First-principles data

Crystal	Space group	Theory	Result	expt.
Sr$_6$Ni$_3$O$_{11}$	Immm, #71	r²SCAN	calculated direct band gap 0.22 eV	-
RbTiCdAs$_2$	Cmme, #67	r²SCAN	calculated direct band gap 0.29 eV	-
CrPS4	C2/m	HSE	calculated direct band gap 2.21 eV	optical gap = 1.4 eV (optical absorption edge)
ordered Hg$_{0.25}$Zn$_{0.75}$Se	I$\bar{4}$2m, #121	HSE	calculated direct band gap 1.67 eV	-
CaLa3Mn2TiNbO12	P21	r²SCAN+U	calculated direct band gap 2.31 eV	-
C$_6$O$_3$N$_6$	P2$_1$, #4	HSE06+D3	calculated direct band gap 4.03 eV; mass per unit volume 1.67 g/cm3; formation energy ΔE$_{cp}$ relative to the most competing phases 768 meV atom⁻¹	-
La2CuMnPO2Te	P4/nmm	HSE	calculated direct band gap 1.38 eV	-
ordered Na$_{0.5}$Li$_{0.5}$MnAs	P4/nmm, #129	HSE	calculated direct band gap 1.74 eV	-
Fe$_2$GeO$_5$	P2/m, #10	HSE	calculated direct band gap 2.12 eV; mass per unit volume 4.37 g/cm3; formation energy ΔE$_{cp}$ relative to the most competing phases 95 meV atom⁻¹	-
CoFeSc$_2$AlO$_7$	P6$_3$mc, #186	r²SCAN+U	calculated direct band gap 1.57 eV	-
MgBeS$_2$	P3m1, #156	r²SCANh	calculated direct band gap 4.53 eV; mass per unit volume 2.41 g/cm3; formation energy ΔE$_{cp}$ relative to the most competing phases 175 meV atom⁻¹	-
MoP2S2	P63/mmc	HSE	calculated direct band gap 2.01 eV	-